Computed values

[r2SCAN] orthorhombic Fe8Zn2C (Cmmm): shear modulus = 46.9 GPa, Young's modulus = 128 GPa
[r2SCAN+U] FePaO4 (I41/amd): formation energy = -2.97 eV/atom
[HSE06] Ba2InSbSe5 (Cmc21): computed band gap = 1.50 eV [experimental value: optical gap = 1.92 eV (at an unstated temperature)]
[r2SCAN+rVV10] orthorhombic CoAs2P (Immm): formation energy = -0.34 eV/atom
[r2SCAN] cubic Zr6Ni7Be16 (Fm-3m): magnetic moment = 0.00 μB/atom
[r2SCAN] hexagonal Zr5Bi3 (P63/mcm): formation energy = -0.40 eV/atom
[r2SCAN] tetragonal Na2PbHfF8 (I-4): share of Pb s in the valence edge = 33 %
[r2SCAN+rVV10] hexagonal Na3Ca3AlAs4 (P63mc): magnetic moment = 0.00 μB/atom
[r2SCAN+U] CeMo2O7 (I4/mmm): formation energy = -2.43 eV/atom
[r2SCAN+rVV10] trigonal CdSc2Se4 (P-3m1), no spin: shear modulus = 15.6 GPa, Young's modulus = 41.9 GPa
[PBE] orthorhombic ErCo2B2 (Fddd): shear modulus = 54.3 GPa, Young's modulus = 148 GPa
[r2SCAN] Zr2TiFe3Si3 (Ima2): density = 6.08 g/cm³, energy above competing phases = 30 meV/atom, cohesive energy = 5.55 eV/atom, states at Fermi level = 0.44 per eV per atom
[r2SCAN] Li2ZnSiO4 (Cmc21): magnetic moment = 0.00 μB/atom
[r2SCAN] cubic ScMnNi4 (F-43m): largest atomic moment = 4.04 μB, magnetisation = 0.85 T, size of the spin polarisation at Fermi level = 73 %, lead of parallel spins over the best other order = 95 meV per magnetic atom
[r2SCAN] monoclinic CaN (C2/m): magnetic moment = 0.00 μB/atom
[r2SCAN+rVV10] Mn5Fe2S8 (Amm2): largest atomic moment = 4.13 μB, magnetisation = 0.19 T, lead of parallel spins over the best other order = -366 meV per magnetic atom
[r2SCAN+rVV10] tetragonal Pb2SnGeTe4 (P4/mmm): volume = 31.8 Å³/atom
[PBEsol+DMFT at 600 K with a fixed double counting] tetragonal BaNi2As2 (I4/mmm): magnetic ions' share of the states at the poorer edge of the gap by DMFT, taken as 0 if there is no gap or a wide band sets it = 0.0 %
[PBE] Y3Co (Pnma): formation energy = -0.15 eV/atom
[r2SCAN] orthorhombic TiRh (Cmmm): density = 8.49 g/cm³, cohesive energy = 5.88 eV/atom, states at Fermi level = 0.84 per eV per atom [experimental value: TiRh (phase not stated): density = 8.31 g/cm³]
[r2SCAN] rhombohedral Cs3W2Br9 (R3m): density = 5.15 g/cm³, energy above competing phases = 23 meV/atom, cohesive energy = 3.39 eV/atom
[HSE06 with spin-orbit coupling] rhombohedral Li3Y2P3 (R-3m): excess of the least direct gap over the band gap by HSE06 with spin-orbit coupling = 1.09 eV, narrowing of HSE06's band gap by spin-orbit coupling = 0.01 eV
[G0W0 from HSE06] monoclinic K2VAsO5 (Pm), start: HSE06: least direct gap by G0W0 from HSE06 = 4.34 eV, excess of the least direct gap over the band gap by G0W0 from HSE06 = 0.03 eV
[HSE06] cubic In2SiBr6 (Fm-3m): computed band gap = 1.63 eV
[r2SCAN] In3(PO4)2 (I-43d): formation energy = -2.09 eV/atom
[PBE] orthorhombic LaVON2 (Cmcm): magnetic moment = 0.00 μB/atom
[HSE06] YAcS3 (Pnma): computed least direct gap = 1.63 eV
[r2SCAN] tetragonal MgRh2Tl (P4/mmm): volume = 16.2 Å³/atom
[r2SCAN+rVV10] β-divanadium nitride (P-31m): magnetic moment = 0.00 μB/atom
[r2SCAN+U] monoclinic Ba2GdWO6 (C2/m): density = 7.76 g/cm³
[r2SCAN] orthorhombic Ca3NpSi4 (Pmm2): density = 4.17 g/cm³, energy above competing phases = 29 meV/atom, cohesive energy = 4.24 eV/atom, states at Fermi level = 0.28 per eV per atom
[PBE] BaCa2FeTe4Br (I4/mcm): magnetic moment = 0.00 μB/atom